Within DFT-r2SCAN, orthorhombic AlNiTi (space group Imma, #74) is found to have a largest atomic moment of 0.77 μB, a magnetisation of 0.30 T, a size of the spin polarisation at Fermi level of 24 % and a lead of parallel spins over the best other order of 13 meV per magnetic atom. orthorhombic SnNi5O8 (space group Cmmm, #65) was studied in r²SCAN+U, where its bulk modulus equals 147 GPa. YScIr2 (space group Fm-3m) was studied in DFT-r2SCAN, where its net magnetic moment equals 0.00 μB/atom. Within r²SCAN+rVV10, orthorhombic ScSbSe3 (space group Fddd, #70) is found to have a volume of 26.3 Å³/atom. hexagonal MgLiB3C3 (space group P6322, #182) was studied in G0W0@r²SCAN, where its calculated band gap by G0W0 equals 1.84 eV. orthorhombic AgLi11F12 (space group Pmmm, #47) was studied in DFT-r2SCAN, where its net magnetic moment equals 0.00 μB/atom. orthorhombic Fe3GeSi3 (space group Pmma, #51) was studied in DFT-r2SCAN, where its volume equals 11.4 Å³/atom. Within r²SCAN+rVV10, hexagonal Bi4InTi3Cs (space group P6/mmm, #191) is found to have a formation energy of -0.33 eV/atom. Within DFT-r2SCAN, Pt2Sc2O7 (space group Imma) is found to have a calculated band gap of 1.73 eV. Within DFT-r2SCAN, triclinic Bi7TbLa7IO32 (space group P1, #1) is found to have a shear modulus of 43 GPa and a Young's modulus of 116 GPa. tetragonal thallium indium sulfide (space group I-42d, #122) was studied in r²SCAN+rVV10, where its formation energy equals -0.64 eV/atom. Within DFT-r2SCAN, trigonal Hg2Sc5B8 (space group P-3m1, #164) is found to have a bulk modulus of 140 GPa. Within PET-MAD, on structures that it relaxed and DFT didn't, orthorhombic GaRhYbGe(001) surface (space group Pnma, #62) (remark: on (001), nearest to Ga and Yb) is found to have a barrier to splitting gaseous H2 by a learned potential, which relaxed the structures of 0.45 eV and a transition-state energy for splitting H2 by a learned potential, which relaxed the structures of 0.45 eV. Within DFT-r2SCAN, cubic Ir2Ba (space group P4132, #213) is found to have a net magnetic moment of 0.00 μB/atom. Within r²SCAN+rVV10, orthorhombic InZnAsSe3(111) surface (space group Pmn21, #31) is found to have a surface energy of 0.37 J/m2. monoclinic ordered ZrGe0.125Si0.875 (space group P21/m, #11) was studied in DFT-r2SCAN, where its net magnetic moment equals 0.00 μB/atom. Within G0W0@r²SCAN, orthorhombic VRa2O2N2H (space group Pnma, #62) is found to have a calculated band gap by G0W0 of 4.95 eV. As measured, MoCaSr2O6 (P21/c) has an optical gap of 2.7 eV (at room temperature, from the onset of optical absorption). Within DFT-HSE06, monoclinic double perovskite MoCaSr2O6 is found to have a calculated band gap of 3.80 eV. hexagonal Ti2Sc3Si3(10-10) surface (space group P63/mcm, #193) was studied in DFT-r2SCAN (remark: on the Sc side of (10−10), next to Sc and Ti), where its energy of CH4's fragments side by side in r2SCAN equals -0.51 eV. hexagonal ScCsTe2 (space group P63/mmc, #194) was studied in r²SCAN+rVV10, where its shear modulus equals 20 GPa and its Young's modulus equals 49 GPa. The (10-17) surface of Hf3Hg2N2 (space group R-3m) was studied in DFT-r2SCAN, where its surface energy equals 1.09 J/m2. NbPt3 (space group I4/mmm) was studied in DFT-r2SCAN, where its formation energy equals -0.71 eV/atom. trigonal Dy3CdO2B2H8Br3F2 (space group P3, #143) was studied in r²SCAN+rVV10, where its volume equals 13.2 Å³/atom. MoRe7Al4 (space group Cm) was studied in DFT-r2SCAN, where its volume equals 14.3 Å³/atom. HfPd2Pt6 (space group P-31m) was studied in DFT-r2SCAN, where its net magnetic moment equals 0.00 μB/atom. hexagonal Ni12Y2P7(0001) surface (space group P-6, #174) (no spin) was studied in r²SCAN+rVV10, where its surface energy equals 1.88 J/m2. hexagonal AlGa2S4 (space group P63/mmc, #194) was studied in DFT-HSE06, where its calculated least direct gap equals 2.61 eV and its calculated band gap with spin-orbit coupling equals 2.22 eV. triclinic Ba8Mo8O33 (space group P1, #1) was studied in DFT-HSE06, where its calculated band gap equals 4.86 eV. Si2BP (space group I-42d) was studied in r²SCAN+rVV10, where its density equals 2.69 g/cm³, its energy above competing phases equals 34 meV/atom and its cohesive energy equals 5.08 eV/atom. orthorhombic Cr2AlO5 (space group Cmcm, #63) was studied in DFT-r2SCAN, where its bulk modulus equals 206 GPa. Within r²SCAN+rVV10, trigonal ordered Na1.5Li1.5Sb(0001) surface (space group P-3m1, #164) is found to have a surface energy of 0.32 J/m2. Within DFT-HSE06, triclinic AlGa7In2As10 (space group P1, #1) is found to have a calculated least direct gap of 1.32 eV and a calculated band gap with spin-orbit coupling of 1.20 eV.